crystal & space group & functional & result & expt. \\
\hline
RaLuCuSe3 & C2/m, no. 12 & r2SCAN & calculated smallest direct band-gap energy Eg,dir 1.31 eV & - \\
Mg2FeGeO6 & Cc & r2SCAN & calculated smallest direct band-gap energy Eg,dir 0.75 eV & - \\
double perovskite barium indium niobate & - & HSE06 & calculated smallest direct band-gap energy Eg,dir 5.17 eV & - \\
Ba4FeO5 & P-4m2 & r2SCAN+U & calculated smallest direct band-gap energy Eg,dir 1.69 eV & - \\
cesium hexafluorohafnate (Cs2HfF6) & P-3m1, no. 164 & HSEsol & calculated smallest direct band-gap energy Eg,dir 9.53 eV; theoretical density 5.36 g cm⁻³; E_compound − E_competing phases -29 meV per atom & - \\
Rb2K2BeP2 & R-3m, no. 166 & HSEsol & calculated smallest direct band-gap energy Eg,dir 1.74 eV; theoretical density 2.29 g cm⁻³; E_compound − E_competing phases 0 meV per atom & - \\
RbCuGe2S5 & P2221, no. 17 & HSE06 & calculated smallest direct band-gap energy Eg,dir 2.65 eV & - \\
NaMgAs & P4/nmm, no. 129 & HSE06 & calculated smallest direct band-gap energy Eg,dir 1.83 eV & - \\
AsClF6 & P1, no. 1 & rev-vdW-DF2 & calculated smallest direct band-gap energy Eg,dir 2.42 eV & - \\
Li5AlS4 & P21/m & PBE & calculated smallest direct band-gap energy Eg,dir 3.79 eV & - \\
RbSbAsF7 & P-1, no. 2 & HSE06 & calculated smallest direct band-gap energy Eg,dir 5.58 eV & - \\
GdVO4 & P3121 & HSE06 & calculated smallest direct band-gap energy Eg,dir 4.93 eV & - \\
WMo2Se6 & P-62m & r2SCAN+D4 & calculated smallest direct band-gap energy Eg,dir 1.39 eV & - \\
Pb4HgS5 & P1, no. 1 & r2SCAN+rVV10 & calculated smallest direct band-gap energy Eg,dir 0.75 eV & - \\
MnCrSe2Br & Pnma, no. 62 & r2SCAN+rVV10 & calculated smallest direct band-gap energy Eg,dir 1.39 eV & - \\
ZnHfN2 & P3m1, no. 156 & HSE06 & calculated smallest direct band-gap energy Eg,dir 3.73 eV & - \\
LiMgH2(BH4) & C2, no. 5 & r2SCAN & calculated smallest direct band-gap energy Eg,dir 4.58 eV & - \\
Tl2BaTe2 & R-3m, no. 166 & HSE06 & calculated smallest direct band-gap energy Eg,dir 2.22 eV & - \\
RbK2Cu3P2 & R-3m & HSE06 & calculated smallest direct band-gap energy Eg,dir 2.08 eV & - \\
scheelite calcium chromate & - & HSE06 & calculated smallest direct band-gap energy Eg,dir 3.65 eV & - \\
Sr3Fe2O5Cl2 & I4/mmm, no. 139 & r2SCAN & calculated smallest direct band-gap energy Eg,dir 1.85 eV & band gap = 2.2 eV (ellipsometry) \\
Sc2(BO3)F3 & P321, no. 150 & HSE06 & calculated smallest direct band-gap energy Eg,dir 7.07 eV; theoretical density 3.35 g cm⁻³; E_compound − E_competing phases 13 meV per atom & - \\
PtGa2I8 & C2/m & HSE06 & calculated smallest direct band-gap energy Eg,dir 2.62 eV & - \\
potassium hexachloroplumbate (K2PbCl6) & Fm-3m, no. 225 & HSEsol & calculated smallest direct band-gap energy Eg,dir 2.46 eV; calculated fundamental gap including spin–orbit effects 2.46 eV; theoretical density 3.24 g cm⁻³; E_compound − E_competing phases 17 meV per atom & - \\
TaO(BO3) & Pmma, no. 51 & HSE06 & calculated smallest direct band-gap energy Eg,dir 4.98 eV; calculated fundamental gap including spin–orbit effects 4.64 eV; theoretical density 5.89 g cm⁻³; E_compound − E_competing phases 46 meV per atom & TaO(BO3) (behierite, I41/amd): density = 7.86 g/cm³ \\
CuCr2TeS2Cl & P41, no. 76 & r2SCAN & calculated smallest direct band-gap energy Eg,dir 0.59 eV & - \\
CoAlF6 & P-1, no. 2 & r2SCAN+U & calculated smallest direct band-gap energy Eg,dir 2.34 eV & - \\
Ca2YSbO6 & R3, no. 146 & r2SCANh & calculated smallest direct band-gap energy Eg,dir 5.83 eV; calculated fundamental gap including spin–orbit effects 5.58 eV; theoretical density 4.81 g cm⁻³; E_compound − E_competing phases 22 meV per atom & - \\
Bi2TiO5 & I4mm, no. 107 & HSE06 & calculated smallest direct band-gap energy Eg,dir 3.64 eV & - \\
lead fluorosilicate (PbSiF6) & Fm-3m, no. 225 & r2SCAN & calculated smallest direct band-gap energy Eg,dir 6.89 eV & - \\
lithium hydroxide (LiOH) & P4/nmm, no. 129 & HSE06 & calculated smallest direct band-gap energy Eg,dir 5.82 eV; theoretical density 1.41 g cm⁻³; E_compound − E_competing phases -80 meV per atom & density = 1.46 g/cm³ (293 K) \\
CdAu2O2 & C2/c, no. 15 & HSE06 & calculated smallest direct band-gap energy Eg,dir 0.51 eV & - \\